## rhombohedral zinc telluride [R-3m]
HSE06+D3(BJ) results
calculated minimum direct band gap: 1.704 eV
experiment: ZnTe (F-43m): band gap = 2.39 eV (2 K)

## tetragonal Na2HgSe2 [I4/mmm]
MN15 results
calculated minimum direct band gap: 3.625 eV